First-principles data

At the BEEF-vdW level, CsTlCu2Br2Cl2 (C2) shows a formation energy of -1.08 eV per atom. At the mBEEF level, CaMg5Bi4 (P-3m1) shows a formation energy of -0.40 eV per atom. At the PET-OMat-S+D3(BJ) (machine-learned potential) level, BiSb3S4Te2 (Cm) shows a formation energy of -0.31 eV per atom. At the DFT-r2SCAN level, TiSi2C3 (Pmm2) shows a formation energy of -0.23 eV per atom. According to r2SCAN+rVV10, V3CoIr2 (C2/m) has a formation energy of -0.38 eV per atom. According to DFT (LDA), Zn3In2O6 (R3m) (remark: doubtful: it includes the strain energy of another functional's geometry) has a formation energy of -1.73 eV per atom. At the MACE-MPA-0 (machine-learned potential) level, Li2ZnSiS2Se2 (C2) shows a formation energy of -0.91 eV per atom. According to DFT-r2SCAN, Cu5In (R32) has a formation energy of 0.03 eV per atom. At the DFT (LDA) level, KRhSe2 (R-3m) shows a formation energy of -0.77 eV per atom. According to DFT-r2SCAN, Ca2CuAuZn4Sn2 (Amm2) has a formation energy of -0.36 eV per atom. According to SCAN, tetragonal perovskite barium metaplumbate (remark: doubtful: it includes the strain energy of another functional's geometry) has a formation energy of -1.92 eV per atom. According to DFT-HSE06, RbNa2CuS2 (I4/mmm) has a formation energy of -1.01 eV per atom. At the DFT-PBEsol level, tetraindium tritelluride (R-3m) shows a formation energy of -0.25 eV per atom. In experiments on In4Te3 (Pnnm), the formation enthalpy is -235.5 kJ/mol (powder, 298.15 K, bomb calorimetry of the reaction with Te to InTe). At the DFT-PBEsol level, Ag3TaS3Te (R3m) shows a formation energy of -0.42 eV per atom. At the MS0 level, trigonal lithium hexafluorozirconate shows a formation energy of -3.49 eV per atom. According to PET-MAD-S 1.6+D3(BJ) (machine-learned potential), AuInTe2 (I-42m) has a formation energy of -0.28 eV per atom.